Benchmark for TlF3 (Pnma)

Volume
- calculated, r²SCAN: 12.52 Å³/atom
- calculated, PET-MAD-S 1.6 (machine-learned potential): 12.47 Å³/atom
- calculated, HSE: 12.87 Å³/atom
- calculated, GGA-PBEsol: 12.58 Å³/atom
- calculated, r²SCAN+rVV10: 12.21 Å³/atom
- lab: 12.25 Å³/atom (diffraction)
- lab: 12.40 Å³/atom (diffraction)

Density
- calculated, r²SCAN: 8.66 g/cm³
- calculated, HSE: 8.428 g/cm³
- calculated, r²SCAN+rVV10: 8.89 g/cm³
- lab: 8.65 g/cm³ (orthorhombic)
- lab: 8.7 g/cm³ (293 K)

Formation energy
- calculated, GGA-PBEsol: -1.799 eV/atom
- calculated, PET-MAD-S 1.6 (machine-learned potential): -2.033 eV/atom
- calculated, r²SCAN+rVV10: -2.064 eV/atom
- calculated, r²SCAN: -2.006 eV/atom
- lab: -573.2 kJ/mol, or -1.485 eV/atom (formation enthalpy, 298 K)
- lab: -136.9 kcal/mol, or -1.484 eV/atom (formation enthalpy, 298 K)
- lab: -573 kJ/mol, or -1.48 eV/atom (formation enthalpy, orthorhombic)